Computed values

Within PBE, V_O[0] (site 1 of 3) in theta-Al2O3 [C2/m] (30-atom cell, Al-rich growth conditions) (remark: doubtful: it includes the strain energy of another functional's geometry) is found to have an E_f of 1.33 eV. Within LDA, rhombohedral GaAlN2 (11-20) [R-3m] (film thickness 4.4 Å) (remark: doubtful: it includes the strain energy of another functional's geometry) is found to have a surface formation energy of 2.99 J m⁻². Measurements on SiSe2 (Ibam) find a = 5.76, b = 6.03, c = 9.76 Å (diffraction, on the paper's own axes). orthorhombic SiSe2 [Ibam] was studied in PBE+D3(BJ), where its length of lattice vector a equals 5.855 Å, its cell length b equals 9.481 Å and its lattice parameter c equals 5.838 Å. Measurements on Mo (bcc, Im-3m) find a mean surface energy of 2.2 J/m². bcc Mo (001) (film thickness 6.3 Å) was studied in WC (remark: doubtful: it includes the strain energy of another functional's geometry), where its surface formation energy equals 3.48 J m⁻².